DFT results

We ran PBE0 on NbPtIn [F-43m] and found that its calculated E<sub>g</sub> (direct) is 1.647 eV.
We ran DFT-PBEsol on SrSiTeO<sub>6</sub> [P-6c2] (at the lattice parameters of BaSiTeO<sub>6</sub>) and found that its calculated E<sub>g</sub> (direct) is 3.289 eV.
When Sc2S2Te [Immm] (+4.5% biaxial strain in the (100) plane) is calculated with hybrid DFT (HSE06), the calculated E<sub>g</sub> (direct) is 2.066 eV.
When Cu2InGaO4 [Pmma] is calculated with DFT (r2SCAN), the calculated E<sub>g</sub> (direct) is 0.894 eV.
When HZnOF [Pnma] is calculated with hybrid DFT (HSE06), the calculated E<sub>g</sub> (direct) is 4.761 eV.
We ran DD-PBE0 on zinc-blende cadmium monosulfide [F-43m] ((110) biaxial strain, ε<sub>∥</sub> = +1%, ε<sub>⊥</sub> = 0) and found that its calculated E<sub>g</sub> (direct) is 2.018 eV. Measurements on unstrained CdS (sphalerite, F-43m) find a band gap of 2.42 eV (298 K).
When vacancy-ordered double perovskite caesium hexachloroplumbate(IV) (at the lattice parameters of Cs<sub>2</sub>GeCl<sub>6</sub>) is calculated with CAM-B3LYP, the calculated E<sub>g</sub> (direct) is 5.535 eV.
We ran hybrid DFT (HSE06) on kesterite CZGeS (biaxial ε<sub>∥</sub> = +3%, (110) plane) and found that its calculated E<sub>g</sub> (direct) is 1.818 eV, its strain energy is 14.90 meV per atom and its average in-plane stress (σ<sub>xx</sub> + σ<sub>yy</sub>)/2 (tensile > 0) is 4.065 GPa. Measurements on unstrained Cu2ZnGeS4 (I-4) find a band gap of 2.07 eV (300 K, optical transmission).
When Ga<sub>2</sub>Ru [Fddd] (at the lattice parameters of RuAl<sub>2</sub>) is calculated with DFT (LDA) (remark: doubtful: the gap is so narrow that the bands may be crossed or inverted), the calculated E<sub>g</sub> (direct) is 0.886 eV.
When ordered In<sub>0.2</sub>Ga<sub>0.8</sub>As [I-4m2] is calculated with r2SCAN+D4, the calculated E<sub>g</sub> (direct) is 0.733 eV. As measured, In0.2Ga0.8As (alloy, F-43m) has a band gap of 1.13 eV (film, 300 K, direct; epitaxial single crystal on (100) GaAs, n = 1e17-1e18 cm-3, electroreflectance).
We ran CAM-B3LYP on CsKPbF6 [P312] and found that its calculated E<sub>g</sub> (direct) is 9.017 eV.
When ordered In<sub>0.375</sub>Ga<sub>0.625</sub>P<sub>0.25</sub>As<sub>0.75</sub> [R3m] ([1-100]–[0001] shear strain: +2.4%) is calculated with r2SCANh, the calculated E<sub>g</sub> (direct) is 0.801 eV, the strain energy is 1.525 meV per atom and the shear stress component is 0.842 GPa.
When PdRb<sub>2</sub>S<sub>2</sub> [Immm] (uniaxially strained by -0.5% along [100]) is calculated with PBE0+SOC, the calculated E<sub>g</sub> (direct) is 3.588 eV.
We ran DSH on ordered Mg<sub>0.5</sub>Zn<sub>0.5</sub>O [P6<sub>3</sub>mc] (at a pressure of 9 GPa) and found that its calculated E<sub>g</sub> (direct) is 5.108 eV. Measurements on Mg0.5Zn0.5O (alloy, P63mc) find a band gap of 4.5 eV (film).
When In<sub>3</sub>Hg<sub>2</sub>Li<sub>3</sub>Te<sub>8</sub> [P-4] is calculated with hybrid DFT (HSE06), the calculated E<sub>g</sub> (direct) is 1.591 eV and the hole effective mass (harmonic mean over directions) is 0.310 mₑ.
When CdCaC<sub>4</sub>N<sub>4</sub>S<sub>4</sub> [C2] is calculated with DSH, the calculated E<sub>g</sub> (direct) is 5.783 eV.
We ran r2SCAN+rVV10 on BiTaLu<sub>2</sub>O<sub>8</sub> [C2] and found that its calculated E<sub>g</sub> (direct) is 2.011 eV.
We ran HISS on Al<sub>2</sub>In<sub>2</sub>NP<sub>3</sub> [Pmm2] (ε = +3% along [010], all other strain components zero) and found that its calculated E<sub>g</sub> (direct) is 1.138 eV, its strain energy is 10.07 meV per atom and its σ (uniaxial, tension positive) is 5.342 GPa.
When 3R-indium(II) selenide (ε = -3% along [1-100], all other strain components zero) is calculated with GW (G0W0 from HSE06), the calculated E<sub>g</sub> (direct) is 1.823 eV. As measured, unstrained InSe (rhombohedral, R3m) has a smallest direct gap of 1.35 eV.
We ran LAK on Sn<sub>2</sub>CN<sub>4</sub> [Aea2] (uniaxially strained by +2.4% along [001]) and found that its calculated E<sub>g</sub> (direct) is 2.269 eV.
When AlRhTiMg [F-43m] is calculated with DD-r2SCANH, the calculated E<sub>g</sub> (direct) is 1.701 eV.
We ran AK13 on ordered Zn<sub>0.4</sub>Cd<sub>0.6</sub>S<sub>0.2</sub>Se<sub>0.8</sub> [Imm2] ((001) biaxial strain, ε<sub>∥</sub> = +1.5%, ε<sub>⊥</sub> = 0) and found that its calculated E<sub>g</sub> (direct) is 2.213 eV.
We ran hybrid DFT (HSE06) on ordered In<sub>2</sub>S<sub>2</sub>Te<sub>0.5</sub>Se<sub>0.5</sub> [Imm2] ([010]–[001] shear strain: +4.5%) and found that its calculated E<sub>g</sub> (direct) is 2.454 eV.
We ran hybrid DFT (HSE06) on SnAlCuSe<sub>4</sub> [I-4] and found that its calculated E<sub>g</sub> (direct) is 1.776 eV.